First-principles data

KLaFeTaO6 (space group P4mm), neutral O vacancy (site 4 of 4), 30-atom cell by DFT-HSE06 (remark: not the ground state) -> net magnetic moment of the simulation cell (spin only) 11.23 μ_B, largest on-site spin moment 3.807 μ_B
AlInO3 (space group P63/mmc), (10-10) surface, 8.5 Å film by DFT-PBEsol -> average distance from each atom to its closest neighbor 1.905 angstrom, geometric slab thickness excluding atomic radii 7.662 angstrom, minimum interatomic distance 1.749 angstrom
HfGeO4(100) surface (space group Cmmm), d_slab = 6.5 Å by DFT-PBEsol -> electron affinity 6.45 eV
Sn2GeSi2CN8 (space group Pm) by DFT (LDA) -> volume 11.4 Å³ per atom
TiV3Al2C2 (space group P3m1), neutral Al on the vanadium site (site 1 of 3), vs. pure elements, 32 atoms/cell by r2SCAN+rVV10 -> energy of formation 1.69 eV
Li2Ga2SO3 (space group Pc) by DFT-PBEsol -> mixing enthalpy with respect to Pna21 LiGaO2 and Pna21 LiGaS2 57.40 meV per atom
ZrPtSe3Te (space group Cm) by PBE+D3(BJ) -> volume 24.1 Å³ per atom
Ta6Ni16Si7 (space group Fm-3m) by DFT-PBEsol -> lattice parameter a 11.12 angstrom; vs experimental value: a = 11.217 Å (powder X-ray diffraction)